- In2NaI3 (Immm, orthorhombic): hybrid DFT (HSE06) V/N 40.6 Å³ per atom
- NiLaO6Cl (P312, trigonal): CHGNet 0.3.0 (machine-learned potential) (remark: not the ground state) V/N 12.5 Å³ per atom
- Co3Ru3TiTa (P-4m2, tetragonal): DFT (r2SCAN) V/N 12.9 Å³ per atom
- LuIn3C3 (P63/mmc): DFT (PBEsol) V/N 15.7 Å³ per atom
- AlPtTi (P63/mmc, hexagonal): MS-B86bl V/N 15.3 Å³ per atom
- Ca2SrBaSb2O (I4mm, tetragonal): SevenNet-l3i5 (machine-learned potential) V/N 29.5 Å³ per atom
- Ga2Ca2O5 (Ima2, orthorhombic), (001) in-plane biaxial strain of +1%: PET-OMat-S (machine-learned potential) V/N 12.7 Å³ per atom
- Al5Co4Ta (P4/mmm, tetragonal): PET-OMat-S (machine-learned potential) V/N 12.6 Å³ per atom
- In2Al5As4Bi3 (R3m): PET-OMat-S (machine-learned potential) V/N 29.2 Å³ per atom
- wurtzite-stannite copper zinc silicon selenide: DFT (PBEsol) V/N 20.8 Å³ per atom
- Al4GaSc3N8 (Cm, monoclinic): MACE-MPA-0+D3(BJ) (machine-learned potential) V/N 11.9 Å³ per atom
- hexaiodobenzene (C6I6): r²SCAN+D3(BJ)-ATM V/N 25.7 Å³ per atom [experiment: volume = 25.07 Å³/atom (100 K, diffraction)]
- Hf3SSe5 (P31m, trigonal): rev-vdW-DF2 V/N 24.4 Å³ per atom
- Ti3V3C4 (P3m1): hybrid DFT (HSE06) V/N 11.2 Å³ per atom
- Zn2Mg3Se2Te3 (Imm2, orthorhombic): MACE-MPA-0 (machine-learned potential) V/N 29.8 Å³ per atom
- Y2ZnGeN4 (I-42m, tetragonal): DFT-LDA V/N 14.1 Å³ per atom
- WTiCs2N4 (I-4, tetragonal): DFT (PBEsol) V/N 19.7 Å³ per atom
- NiAs-type MgTe (P63/mmc), +3% biaxial strain in the (0001) plane: PET-OMAD-S (machine-learned potential) V/N 26.8 Å³ per atom [experiment: unstrained MgTe (P63mc): volume = 33.00 Å³/atom (diffraction)]
- Ti3VCrN5 (R3m): MACE-MPA-0 (machine-learned potential) V/N 9.1 Å³ per atom
- Ga7P4Sb3 (R3m, rhombohedral): DFT (r2SCAN) V/N 23.8 Å³ per atom
- KBaSb (F-43m): CAM-B3LYP V/N 47.1 Å³ per atom
- ZnBa2SeO6 (Fm-3m, cubic): MACE-MPA-0 (machine-learned potential) V/N 13.3 Å³ per atom
- InNi2PdSb (P3m1, trigonal), (0001) in-plane biaxial strain of +2%: DFT (PBEsol) V/N 16.5 Å³ per atom
- ZnHgSSe (P63mc, hexagonal): MACE-MPA-0 (machine-learned potential) V/N 25.3 Å³ per atom
- NbTa3K4O12 (Im-3m, cubic), (111) in-plane biaxial strain of -2%: DFT (PBEsol) V/N 12.4 Å³ per atom
- dolomite (MgCaC2O6): MACE-MPA-0 (machine-learned potential) V/N 11.0 Å³ per atom [experiment: volume = 10.69 Å³/atom (diffraction)]
- Mo2V (P-3m1, trigonal): DFT (PBEsol) V/N 14.5 Å³ per atom
- Zn2Pt3Mg3 (Immm, orthorhombic), (001) in-plane biaxial strain of +0.5%: DFT (PBEsol) V/N 15.1 Å³ per atom
- Sn2PbSr3O9 (P-3m1, trigonal): DFT (r2SCAN) V/N 14.0 Å³ per atom
- Zr2HfCo2S8 (C2/m, monoclinic): DFT (PBEsol) V/N 17.7 Å³ per atom
- PtCo2Fe5 (R3m, rhombohedral): EAM (force field) V/N 11.5 Å³ per atom
- LaFeCN (P4/nmm), at 15 GPa: DFT (r2SCAN) V/N 11.4 Å³ per atom